Simulation summary

With DFT (r2SCAN), we obtain for YMgPd2In4 in Amm2 an interband ε2 at 0.5 eV of 75, an interband ε2 at 0.75 eV of 47, an interband ε2 at 1 eV of 42, an interband ε2 at 1.25 eV of 28, an interband ε2 at 1.5 eV of 21 and an interband ε2 at 2 eV of 20.

Calculations on trigonal potassium hexafluoroplumbate in P3̄m1, No. 164 with DFT (r2SCAN) yield a K 3p PDOS per atom integrated over occupied states of 6.0, a barycentre of the filled part of the K 3p band referenced to the valence band edge Ev of -9.06 eV, a Pb 6s PDOS per atom integrated over occupied states of 0.8, a barycentre of the filled part of the Pb 6s band referenced to the valence band edge Ev of -5.50 eV, a Pb 6p PDOS per atom integrated over occupied states of 0.7 and a barycentre of the filled part of the Pb 6p band referenced to the valence band edge Ev of -2.31 eV.

With r2SCAN+rVV10, we obtain for tetragonal AgCsO in I4/mmm, No. 139 a shortest Ag–O distance of 2.05 Å and a shortest Cs–O distance of 2.95 Å.

Calculations on monoclinic AuCaInMg in C2/m, No. 12 with DFT (r2SCAN) yield an unscreened free-electron (Drude) plasma energy of 4.29 eV, a lowest of the three principal unscreened plasma energies of 3.84 eV, an energy of the lowest-lying plasmon of 10.48 eV, a localized surface plasmon resonance quality factor −ε1/ε2 at 633 nm of 0.16, a solar absorptance αs (opaque) of 36 % and a daylight transmission at 10 nm thickness of 22 %.

With hybrid DFT (HSE06), we obtain for monoclinic F₈KPbRb₂ in P2/m, No. 10 a computed energy band gap of 4.07 eV.

Calculations on orthorhombic Au₃CaLa in Cmcm, No. 63 with DFT (r2SCAN) yield an elastic tensor component C11 of 74.9 GPa, an elastic tensor component C12 of 40.4 GPa, an elastic tensor component C13 of 56.2 GPa, an elastic tensor component C22 of 109 GPa, an elastic tensor component C23 of 87.1 GPa and an elastic tensor component C33 of 93.7 GPa.

When AlVTe2O8 (P21/c) is measured, the band gap is 2.9 eV (UV-vis diffuse reflectance). Calculations on AlVTe2O8 in P21/c with hybrid DFT (HSE06) yield a computed energy band gap of 3.94 eV.

Calculations on orthorhombic Ag₄Sn₄Sr₃ in Immm, No. 71 with DFT (r2SCAN) yield a ħω_p of 3.39 eV, a √⟨v_F²⟩ of 4.62 ×10⁵ m/s, a bulk resistivity × electron mean free path of 21.4 ×10⁻¹⁶ Ω m², a minimum plasma frequency of 2.98 eV, a maximum plasma energy ħω_p of 3.89 eV and a ρλ product along the best axis of 16.6 ×10⁻¹⁶ Ω m².

Calculations on Ce2PuN2Te2 in C2/m with hybrid DFT (HSE06) yield a computed minimum direct band gap of 1.18 eV.

Calculations on monoclinic Hf₄SnTe₅ in C2/m, No. 12 with r2SCAN+rVV10 yield a Vzz(Sn) of 1.40 ×10²¹ V/m² and an asymmetry parameter of the electric field gradient at Sn of 0.55.

Calculations on monoclinic GaRh₂Y₂ in C2/c, No. 15 with DFT (r2SCAN) yield a Ga 4p PDOS per atom integrated over occupied states of 2.3 and a barycentre of the filled part of the Ga 4p band referenced to the Fermi energy of -2.80 eV.

Calculations on monoclinic C₁₄H₁₆B₂FeO₄ in C2/m, No. 12 with r2SCAN+rVV10 yield an E_form of -0.33 eV per atom.

Calculations on orthorhombic BaCuLaTe₃ in Cmcm, No. 63 with r2SCAN+rVV10 yield an average Ba Bader charge of 1.42 e, an average La Bader charge of 1.72 e, an average Cu Bader charge of 0.15 e and an average Te Bader charge of -1.10 e.

With DFT (r2SCAN), we obtain for ZrNi15Si4 in P4/mmm a L* of 84, a CIELAB red-green coordinate a* of -1, a yellowness (b*) of 8 and a chroma (C*ab) of 8.

Calculations on orthorhombic Bi₃In₂La in Cmmm, No. 65 with r2SCAN+rVV10 yield a shortest La–In distance of 3.31 Å, a shortest In–Bi distance of 3.40 Å, a shortest La–Bi distance of 3.40 Å and a nearest-neighbour spacing d(In–In) of 3.44 Å.

With r2SCAN+rVV10, we obtain for C8H22I4N2Pb in P21/c a computed direct gap Eg,dir with spin-orbit coupling included of 1.77 eV.

With r2SCAN shifted to the HSE06 gap, we obtain for tetragonal Cu₄O₃ in I4₁/amd, No. 141 a RI (long-wavelength limit) of 2.56, a clamped-ion dielectric permittivity ε(∞) of 6.55, a refractive index at a wavelength of 589 nm of 2.86, a static electronic birefringence of 0.114, an optical birefringence at 589 nm of 0.155 and a direct absorption onset at α = 1 μm⁻¹ of 2.57 eV.

With r2SCAN+rVV10, we obtain for monoclinic BaF₁₀Se₂ in C2/c, No. 15 an electron band mass of 3.10 m0.

Calculations on tetragonal Al₄La₂MgPd₃ in P4̄m2, No. 115 with DFT (r2SCAN) yield an interband ε2 at 0.5 eV of 82, an interband ε2 at 0.75 eV of 50, an interband ε2 at 1 eV of 30, an interband ε2 at 1.25 eV of 23, an interband ε2 at 1.5 eV of 17 and an interband ε2 at 2 eV of 12.

With r2SCAN+rVV10, we obtain for orthorhombic Sb₂ScY₃ in Immm, No. 71 a Vzz(Sc) of 1.30 ×10²¹ V/m², an asymmetry parameter of the electric field gradient at Sc of 0.76, a Sc quadrupolar coupling magnitude of 6.91 MHz, a highest-frequency Sc NQR line of 1.39 MHz, a Vzz(Sb) of -1.81 ×10²¹ V/m² and an asymmetry parameter of the electric field gradient at Sb of 0.31.

Calculations on orthorhombic MnNa₅O₄ in Pmn2₁, No. 31 with hybrid DFT (HSE06) yield a magnitude of the largest Mn magnetic moment within atomic spheres of 3.17 μB.

Calculations on orthorhombic La₃Pd₃Zn₈ in Immm, No. 71 with DFT (r2SCAN) yield a shortest Pd–Zn distance of 2.61 Å, a nearest-neighbour spacing d(Zn–Zn) of 2.62 Å and a shortest La–Zn distance of 3.06 Å.

With DFT (r2SCAN), we obtain for hexagonal Ca₂MgRh₃ in P6₃/mmc, No. 194 a Ca 3d contribution to N(EF) in states per eV per Ca atom of 0.14 and a Rh 4d contribution to N(EF) in states per eV per Rh atom of 0.77.

Calculations on RhIrAl4 in C2/m with DFT (r2SCAN) yield a ħω_p of 4.62 eV, a √⟨v_F²⟩ of 7.89 ×10⁵ m/s, a bulk resistivity × electron mean free path of 18.7 ×10⁻¹⁶ Ω m², a minimum plasma frequency of 2.84 eV, a maximum plasma energy ħω_p of 6.55 eV and a ρλ product along the best axis of 9.52 ×10⁻¹⁶ Ω m².

Calculations on tetragonal AsFMgSr in P4/nmm, No. 129 with DFT (r2SCAN) yield a hole effective mass in the ab plane of 0.47 m0.

Calculations on TaVCo2 in P4/mmm with DFT (r2SCAN) yield a real part ε1 of the complex permittivity for 633 nm light of 13 and an imaginary part of the dielectric function at 633 nm of 22.

With DFT (r2SCAN), we obtain for Sr5Si2Bi in I4/mcm a G of 25.8 GPa, a Young's modulus of 61.9 GPa, a ν of 0.20, a crystal density of 4.29 g/cc, a bulk modulus (K) of 33.8 GPa and a universal anisotropy index A^U of 0.15.

Calculations on trigonal CaCu₈Zn₃ in P3m1, No. 156 with DFT (r2SCAN) yield a reflectance at 450 nm of 62 %, a reflectance at 550 nm of 65 %, a reflectance at 633 nm of 74 % and a reflectance at 650 nm of 76 %.

With r2SCAN shifted to the HSE06 gap, we obtain for Cs2(PF6)F2 in C2/m a direct absorption onset at α = 1 μm⁻¹ of 4.50 eV, a computed optical absorption onset relative to Eg of 0.10 eV, a direct absorption onset at α = 10 μm⁻¹ of 5.09 eV, a direct contribution to the absorption coefficient at 589 nm of 0.00 per μm and a theoretical maximum power conversion efficiency of a 0.5 μm thick solar cell from direct absorption of 0.0 %.

Calculations on orthorhombic O₃RhY in Cmcm, No. 63 with DFT (r2SCAN) yield an electron density-of-states effective mass of 4.7 m0, a CB effective density of states at 300 K of 2.5e+20 per cm³, a spacing of the two lowest CBs of 0.00 eV, a hole effective mass of 2.6 m0, a valence-band density-of-states effective mass of 4.5 m0 and an effective density of states at the valence band edge at 300 K of 2.4e+20 per cm³.

With DFT (r2SCAN), we obtain for trigonal barium dodecahydro-closo-dodecaborate in P31c, No. 159 an electron density-of-states effective mass of 0.85 m0, a CB effective density of states at 300 K of 2e+19 per cm³, a spacing of the two lowest CBs of 0.06 eV, a hole effective mass of 10 m0, a valence-band density-of-states effective mass of 19 m0 and an effective density of states at the valence band edge at 300 K of 2.1e+21 per cm³.

With DFT (r2SCAN), we obtain for tetragonal AgF₆GaPd in P4₂nm, No. 102 a me* along c of 32 m0.